According to PET-OMAD-S (machine-learned potential), RuBiSe [P21/c] has a formation energy of -0.28 eV/atom.
According to r2SCAN meta-GGA, Mo1 Nb1 Si2 [P3m1] has a density of states within about 0.2 eV of the Fermi level of 0.480 states/eV per atom.
According to M06-2X, CsK2H2F [Immm] has a computed band gap of 5.88 eV.
At the r2SCAN+rVV10 level, Ca2Li2SeTeF2 [P4mm] shows a computed band gap of 2.55 eV.
According to HSE06+D3(BJ), Ga8TeSe7 [P3m1] (-1.5% uniaxial strain along [11-20]) has a computed smallest direct gap of 1.388 eV.
At the optPBE-vdW level, Hg3 S1 Se1 Te1 [P2$_1$] shows a formation energy of -0.10 eV/atom.
At the PBEsol on HSE06 bands with spin–orbit coupling level, hexagonal CdS (+1% biaxial strain in the (11-20) plane) shows an electron mobility at 300 K (mean over directions) of 386.2 cm²/(V s), an electron mobility at 300 K (in the strained plane, on average) of 388.5 cm²/(V s), an electron mobility at 300 K (normal to the strained plane) of 381.7 cm²/(V s), a hole mobility at 300 K (mean over directions) of 30.67 cm²/(V s), a hole mobility at 300 K (in the strained plane, on average) of 19.20 cm²/(V s) and a hole mobility at 300 K (normal to the strained plane) of 53.61 cm²/(V s). In the lab, unstrained CdS (P63mc) shows an electron mobility of 250 cm²/(V s) (295 K). In the lab, unstrained CdS (wurtzite, P63mc) shows a hole mobility of 48 cm²/(V s).
According to GFN1-xTB (tight binding), S2 Se2 W1 Zr1 [P3m1] (-0.8% biaxial strain in the (0001) plane) (remark: doubtful: it relaxed to a cell whose proportions differ from the given one's by over 8%) has an energy relative to the unstrained cell of 1.413 meV/atom and a mean in-plane stress, positive in tension of -1.471 GPa.
According to r2SCAN meta-GGA, Cu2 K2 S4 Th1 [C2/m] (+0.5% biaxial strain in the (100) plane) has an energy relative to the unstrained cell of 0.306 meV/atom and a mean in-plane stress, positive in tension of 0.417 GPa.
At the HSE06 hybrid DFT level, Bi2 Ca1 O6 Sn1 [R3] (+1% uniaxial strain along [11-20], other dimensions held) shows a computed smallest direct gap of 4.421 eV.
At the DFT (PBEsol) level, Ba1 Li1 Sb2 Tl1 [I$\bar{4}$m2] shows a density of states within about 0.2 eV of the Fermi level of 0.204 states/eV per atom, a shear modulus (Hill average) of 10.43 GPa, a Young's modulus (Hill average) of 28.46 GPa, an elastic constant C11 of 53.59 GPa, an elastic constant C12 of 15.93 GPa and an elastic constant C13 of 29.60 GPa.
According to SevenNet-l3i5 (machine-learned potential), In4GaAs5 [Imm2] has a shear modulus (Hill average) of 23.14 GPa, a Young's modulus (Hill average) of 60.28 GPa, a Poisson's ratio (Hill average) of 0.302, a Vickers hardness (empirical estimate) of 3.495 GPa, a longitudinal speed of sound in a polycrystal of 3.934 km/s and a transverse speed of sound in a polycrystal of 2.094 km/s.
According to DFT (PBEsol), Co1 F6 Sr1 [R$\bar{3}$m] (+2.25% uniaxial strain along [1-100]) (remark: doubtful; without LO-TO splitting) has a highest zone-center phonon of 615 cm-1.
At the r2SCAN meta-GGA level, Al1 As1 In2 P2 [I$\bar{4}$m2] (+0.8% biaxial strain in the (001) plane) (remark: without LO-TO splitting) shows a highest zone-center phonon of 394 cm-1.
According to rigid-ion Morse (force field), monoclinic CaGe$_2$O$_5$ (-2% biaxial strain in the (001) plane) has an energy relative to the unstrained cell of 7.905 meV/atom and a mean in-plane stress, positive in tension of -5.551 GPa.
At the DFT (PBEsol) level, C1 P1 Sc2 [R$\bar{3}$m] shows a density of states within about 0.2 eV of the Fermi level of 0.294 states/eV per atom, a mean Fermi velocity of 6.478 10⁵ m/s, a shear modulus (Hill average) of 62.79 GPa, a Young's modulus (Hill average) of 161.4 GPa, an elastic constant C11 of 204.5 GPa and an elastic constant C12 of 88.90 GPa.
According to MS0, Al2Ga3N3O3 [Pmm2] (remark: doubtful) has a hole mass (harmonic mean over directions) of 2.331 m_e.
At the DFT (PBEsol) level, Cl4 I2 K2 Te1 [I4/m] shows a volume of 33.7 Å³/atom.
At the r2SCAN meta-GGA level, As6 Ba2 Ca3 Sr1 [R32] shows a highest zone-centre vibration of the computed cell of 230.8 cm⁻¹ and an energy of mixing from BaCaAs2 and SrCaAs2 in the P-6m2 structure of 6.730 meV/atom.
According to r2SCAN meta-GGA, B19 TiPt has a longest distance from Ti to its first shell of neighbours of 3.001 Å.
According to r2SCAN meta-GGA, Ga2 Mg1 N4 Si1 [I$\bar{4}$2m] (+3% biaxial strain in the (001) plane) (remark: without LO-TO splitting) has a highest zone-center phonon of 797 cm-1.
At the r2SCAN meta-GGA level, Al1 Ga1 In2 P3 Sb1 [Pm] shows a volume of 25.0 Å³/atom.
According to r2SCAN+rVV10, 2H-barium nickelate (-3% axial strain in the [0001] direction) has an energy relative to the unstrained cell of 10.44 meV/atom and a uniaxial stress, positive in tension of -8.696 GPa.
According to DFT (PBEsol), Cd4 S7 Se1 Zn4 [P3m1] has a hole mass (harmonic mean over directions) of 0.389 m_e, a shear modulus (Hill average) of 22.47 GPa, a Young's modulus (Hill average) of 60.51 GPa, an elastic constant C11 of 94.32 GPa and an elastic constant C12 of 50.18 GPa.
At the rev-vdW-DF2 level, 1T-HfSe$_2$ [P$\bar{3}$m1] (remark: without LO-TO splitting) shows a highest zone-center phonon of 224 cm-1.
At the r2SCAN+rVV10 level, Al1 O6 Sb2 Sc1 [R3m] shows a formation energy of -2.45 eV/atom.
At the DFT (PBEsol) level, F1 Si1 Sr1 [R$\bar{3}$m] shows a lowest optical phonon at the zone centre (negative if imaginary) of 91.57 cm⁻¹.
According to r2SCAN meta-GGA, RuRhAl2 [P4/mmm] has a bulk modulus of 221 GPa.
At the r2SCAN meta-GGA level, Ba1 Ga1 Pd1 Sr1 [R3m] (remark: doubtful) shows a Drude plasma energy (along c) of 2.398 eV and a resistivity times mean free path, ρλ (along c) of 26.37 10⁻¹⁶ Ω m².
According to r2SCAN meta-GGA, O8 Ru4 Ti1 [C2/m] has a density of states within about 0.4 eV of the Fermi level of 0.509 states/eV per atom.
According to PET-OMAD-S (machine-learned potential), S5 Se1 Sr6 [C2/m] has a formation energy of -2.18 eV/atom.
At the AM05 level, Cu2 Rh1 Zn4 [I4/mmm] shows a density of states within about 0.2 eV of the Fermi level of 0.318 states/eV per atom.